Task: estimate the r²SCAN result for Cu$_{2}$Zr$_{2}$Mg [No. 127].
Answer: bulk modulus 106 GPa

Q: What does r²SCAN give for GdK$_{2}$Br$_{5}$ [No. 62]?
A: The bulk modulus is 19 GPa.

Q: What does r²SCAN give for HfAu2 [I4/mmm] (no spin)?
A: The bulk modulus is 170 GPa.

Task: estimate the r²SCAN result for ScF$_{2}$ [No. 14].
Answer: bulk modulus 47 GPa

Q: What does r²SCAN give for Rh$_{4}$NbGe [No. 123]?
A: The bulk modulus is 251 GPa.

Task: estimate the r²SCAN result for Hf$_{3}$Sr$_{8}$Ge$_{5}$O$_{24}$ [No. 88].
Answer: bulk modulus 107 GPa

Task: estimate the r²SCAN result for La$_{3}$Si$_{6}$N$_{11}$ [No. 100].
Answer: bulk modulus 163 GPa

Task: estimate the r²SCAN result for Zr2MnIr5B2 [P4/mbm].
Answer: bulk modulus 255 GPa

Q: What does r²SCAN give for Ir$_{4}$BiPb$_{3}$O$_{14}$ [No. 166]?
A: The bulk modulus is 177 GPa.

Task: estimate the r²SCAN result for Bi$_{3}$YO$_{6}$ [No. 206].
Answer: bulk modulus 129 GPa

Task: estimate the r²SCAN result for WSi$_{2}$ [No. 12].
Answer: bulk modulus 213 GPa
Experiment gives WSi2 (I4/mmm) a bulk modulus of 222 GPa.

Task: estimate the r2SCAN+rVV10 result for AlPS$_{4}$ [No. 112].
Answer: bulk modulus 20 GPa

Task: estimate the r2SCAN+rVV10 result for RbInTe2 [I4/mcm].
Answer: bulk modulus 21 GPa

Q: What does r²SCAN give for Sn$_{3}$Au$_{7}$Y$_{3}$ [No. 176]?
A: The bulk modulus is 95 GPa.

Task: estimate the r²SCAN result for AlMn$_{9}$ [No. 166].
Answer: bulk modulus 82 GPa

Task: estimate the r2SCAN+rVV10 result for orthorhombic PdSe$_{2}$.
Answer: bulk modulus 45 GPa

Q: What does GGA-PBEsol give for VHf$_{4}$Te$_{4}$ [No. 87]?
A: The bulk modulus is 80 GPa.

Task: estimate the r2SCAN+rVV10 result for GeAs$_{2}$O$_{7}$ [No. 34].
Answer: bulk modulus 88 GPa

Task: estimate the r²SCAN result for AlYSr$_{2}$Li$_{4}$SiN$_{6}$ [No. 8].
Answer: bulk modulus 87 GPa

Task: estimate the r2SCAN+rVV10 result for Ga$_{4}$BaSe$_{7}$ [No. 7].
Answer: bulk modulus 36 GPa

Task: estimate the r²SCAN result for Al$_{2}$Mn$_{3}$B [No. 213].
Answer: bulk modulus 86 GPa

Q: What does r²SCAN give for CrB$_{2}$ [No. 194]?
A: The bulk modulus is 287 GPa.
Measurements on CrB2 (P6/mmm) find a bulk modulus of 230 GPa (powder, high-pressure X-ray diffraction).

Q: What does r2SCAN+rVV10 give for Be$_{12}$MgC$_{5}$N$_{2}$ [No. 166]?
A: The bulk modulus is 203 GPa.

Q: What does r2SCAN+rVV10 give for Cu(NH3)2Br [C2/c]?
A: The bulk modulus is 16 GPa.

Task: estimate the r2SCAN+rVV10 result for Ca$_{2}$TeSe [No. 227].
Answer: bulk modulus 47 GPa

Q: What does r²SCAN give for SmRu2Ge2 [I4/mmm, No. 139]?
A: The bulk modulus is 141 GPa.

Q: What does r²SCAN give for HfSiTe [No. 129]?
A: The bulk modulus is 42 GPa.

Q: What does r²SCAN give for Zn$_{13}$K$_{2}$Te$_{14}$ [No. 115]?
A: The bulk modulus is 43 GPa.

Q: What does r²SCAN give for YCu3I6 [P-31c]?
A: The bulk modulus is 9 GPa.

Task: estimate the r2SCAN+rVV10 result for Ag$_{3}$SiTe$_{3}$ [No. 147].
Answer: bulk modulus 24 GPa

Task: estimate the r²SCAN result for CuPtNa [No. 74].
Answer: bulk modulus 102 GPa

Task: estimate the r²SCAN result for Zr3InC [Pm-3m].
Answer: bulk modulus 139 GPa